Simulation summary

kyanite (Al2SiO5) (P-1), -3.6% biaxial strain in the (100) plane, other dimensions held / DFT (r2SCAN) / computed minimum direct energy gap: 7.506 eV [lab value: unstrained Al2SiO5 (kyanite, P-1): band gap = 9.4 eV (300 K, normal-incidence specular reflectance)]
trigonal Ga1 N8 Sc1 Y6 (P3m1), on the lattice of ScIn6GaN8 / hybrid DFT (HSE06) / E_onset (α = 10 μm⁻¹): 4.311 eV / reflectance at 589 nm: 18.20 % / refractive index n (λ = 589 nm): 2.488 / imaginary part of the refractive index at 589 nm: 0.000 / refractive index n (λ = 193 nm): 2.797 / imaginary part of the refractive index at 193 nm: 1.421
tetragonal Ca2 O6 Sc1 Ta1 (P4/mmm) / SevenNet-0+D3(BJ) (machine-learned potential) / E_f: -3.18 eV/atom
monoclinic Cd2 In3 Nb1 Zn1 (C2/m) / MACE-MPA-0 (machine-learned potential) (remark: without LO-TO splitting) / maximum zone-center phonon frequency (no LO-TO splitting): 183 cm-1
hexagonal Au1 C1 Nb2 (P6₃/mmc), +3% biaxial strain in the (11-20) plane / MACE-MPA-0 (machine-learned potential) / E(ε) − E(0): 20.39 meV/atom / mean in-plane stress (negative in compression): 6.810 GPa
trigonal Pt1 Se6 Sn1 Zr1 (P3̄1m) / rev-vdW-DF2 / computed bandgap: 0.00 eV
NbMnAs (P-62m) / DFT (r2SCAN) (remark: not the ground state) / density of states N(E) averaged over approximately EF ± 0.2 eV: 0.776 states/eV per atom / degree of spin polarisation around EF: -22.09 % / highest spin moment of any atom: 3.467 Bohr magnetons
oP10-iron tetraboride / DFT (r2SCAN) / length of lattice vector a: 4.515 Å / unit-cell edge length b: 5.254 Å / c: 3.001 Å / crystallographic density Dx: 4.623 g/cm^3 / average nearest-neighbour interatomic distance: 1.755 Å / shortest bond length from B to its first coordination sphere: 1.696 Å [lab value: a = 4.579, b = 5.298, c = 2.999 Å (orthorhombic Pnnm, single crystal X-ray diffraction, on the paper's own axes)]